DFT results

Q: What does PBE give for anti-NiAs-type niobium nitride (+1% uniaxial deformation along [0001])?
A: The a-axis lattice constant is 2.976 Å, the lattice constant c is 5.620 Å, the D_calc is 8.237 g/cm^3, the average distance from each atom to its closest neighbor is 2.220 Å, the shortest N–neighbor distance in the first coordination shell is 2.220 Å and the longest center-to-vertex distance in the N coordination polyhedron is 2.220 Å.
When unstrained NbN (δ', hexagonal, P63/mmc) is measured, a = 2.965, c = 5.535 Å. When unstrained NbN (δ, cubic, Fm-3m) is measured, the density is 8.3 g/cm³.

Task: estimate the PBE+D3(BJ) result for ZrSn2SSe5 (P3m1).
Answer: a-axis lattice constant 3.779 Å, lattice constant c 17.97 Å, D_calc 5.645 g/cm^3 and average distance from each atom to its closest neighbor 2.679 Å

Q: What does r²SCAN give for Mg₂GeO₄ (magnesium orthogermanate) (P3̄m1) (+0.8% uniaxial deformation along [112̄0])?
A: The a-axis lattice constant is 5.980 Å, the lattice constant c is 4.936 Å, the D_calc is 4.002 g/cm^3, the average distance from each atom to its closest neighbor is 1.849 Å, the shortest O–neighbor distance in the first coordination shell is 1.736 Å and the longest center-to-vertex distance in the O coordination polyhedron is 1.783 Å.
In experiments on unstrained Mg2GeO4 (olivine, Pnma), the density is 4.029 g/cm³ (single crystal, 298 K).

Task: estimate the PBEsol result for wurtzite GaP (P63mc) (+1% uniaxial strain along [11-20]).
Answer: a-axis lattice constant 3.832 Å, lattice constant c 6.307 Å, D_calc 4.144 g/cm^3, average distance from each atom to its closest neighbor 2.351 Å, shortest P–neighbor distance in the first coordination shell 2.351 Å and longest center-to-vertex distance in the P coordination polyhedron 2.362 Å
Experimentally, GaP (P63mc) has a = 3.842, c = 6.335 Å (nanostructure, synchrotron X-ray diffraction). Experimentally, unstrained GaP (F-43m) has a density of 4.13 g/cm³ (theoretical density).